{"formula": "rhombohedral In7P5Te3", "sg": "R3m", "case": "(10-11) surface", "xc": "r2SCAN+rVV10", "remark": "may be polar", "surface energy [J/m²]": 0.82}
{"formula": "CsLiZn12Al2", "sg": "Cm", "xc": "r2SCAN+rVV10", "elongation of the equilibrium shape": 1.02, "flatness of the equilibrium shape": 1.01, "share of the equilibrium shape on its main form of face [%]": 17, "mean surface energy of the equilibrium shape [J/m²]": 0.82, "formation energy of a 5 nm particle [eV per atom]": 0.098, "sphericity of the equilibrium shape": 0.96}
{"formula": "Ni3Si2", "sg": "Pnma", "xc": "r2SCAN", "density [g/cm³]": 6.69, "energy above competing phases [meV/atom]": 41, "cohesive energy [eV/atom]": 5.13, "states at Fermi level [per eV per atom]": 0.51, "lab value": "Ni3Si2 (orthorhombic, Cmc21): density = 6.75 g/cm³"}
{"formula": "hexagonal ordered WTe0.5Se1.5", "sg": "P-6m2", "xc": "r2SCAN", "electronic permittivity by r2SCAN": 12.77}
{"formula": "cubic Al2RuNi", "sg": "Fm-3m", "xc": "r2SCAN", "spin polarisation of the current, negative for the minority spin [%]": 0.00, "lowest plasma frequency of any direction [eV]": 4.94, "highest plasma frequency of any direction [eV]": 4.94, "resistivity times mean free path [10⁻¹⁶ Ω m²]": 13.4, "resistivity times mean free path, along the best axis [10⁻¹⁶ Ω m²]": 13.4, "resistivity times mean free path, along the worst axis [10⁻¹⁶ Ω m²]": 13.4}
{"formula": "rhombohedral ScNaTe2", "sg": "R-3m", "xc": "r2SCAN", "formation energy [eV per atom]": -1.42}
{"formula": "hexagonal SnMo2Ti2C3", "sg": "P63/mmc", "xc": "r2SCAN", "theoretical band gap [eV]": 0.00}
{"formula": "In2SbAs", "sg": "P41212", "xc": "r2SCAN+rVV10", "formation energy [eV per atom]": -0.19}
{"formula": "triclinic Hf3In4O12", "sg": "P-1", "case": "(111) surface", "xc": "r2SCAN", "ionization energy [eV]": 6.84}
{"formula": "tetragonal CoW2", "sg": "P42/mnm", "case": "(001) surface", "xc": "r2SCAN", "surface energy [J/m²]": 3.21}
{"formula": "Mg2Ti3N2", "sg": "P-3m1", "case": "(0001) surface", "xc": "r2SCAN", "remark": "on (0001), nearest to Mg", "barrier to splitting gaseous H2O in r2SCAN [eV]": 0.17, "barrier to splitting adsorbed H2O in r2SCAN [eV]": 0.58, "transition-state energy for splitting H2O in r2SCAN [eV]": 0.17}
{"formula": "tetragonal IrFeMg", "sg": "P4/nmm", "case": "(001) surface", "xc": "learned potential, on a structure that it relaxed and DFT didn't", "adsorption energy of H by a learned potential, on a structure that it relaxed and DFT didn't [eV]": -0.12}
{"formula": "monoclinic Bi3Pd", "sg": "C2/c", "xc": "r2SCAN", "bulk modulus [GPa]": 65}
{"formula": "rhombohedral La2K2Se3", "sg": "R-3m", "xc": "a learned potential, on a structure that the potential relaxed and DFT didn't", "volume by a learned potential, on a structure that it relaxed and DFT didn't [Å³ per atom]": 35.09, "formation energy by a learned potential, on a structure that it relaxed and DFT didn't [eV per atom]": -1.787, "energy above rivals by a learned potential, on a structure that it relaxed and DFT didn't [meV per atom]": 34}
{"formula": "rhombohedral Re5WSc3", "sg": "R-3m", "case": "(0001) surface", "xc": "r2SCAN", "work function [eV]": 2.90}
{"formula": "cubic yttrium oxyfluoride", "sg": "F-43m", "xc": "PBE0", "theoretical band gap [eV]": 8.32, "lab value": "YOF (R-3m): band gap = 7.2 eV (powder)"}